Compound; Space group; expt.; Functional; Result
1T-zirconium diselenide; P-3m1, trigonal; -; PBE+D3; formation energy per atom -1.3 eV per atom
Na3MoO4Cl; P4/nmm, tetragonal; -; r²SCAN; formation energy per atom -2.2 eV per atom
rutile iron(II) fluoride; -; C11 126.5 GPa (1.5 K), C12 98.72 GPa (1.5 K), C13 93 GPa (at 1.5 K); vdW-DF-cx; "orientation-averaged shear modulus G 31.0 GPa; polycrystalline elastic modulus E 84.6 GPa; isotropic Poisson's ratio 0.362; stiffness matrix element C11 115 GPa; stiffness matrix element C12 93.2 GPa; stiffness matrix element C13 87.7 GPa"
perovskite KNiF3; Pm-3m; band gap 6.2 eV (cubic perovskite, approximate value); r2SCANh; calculated min. direct gap 5.28 eV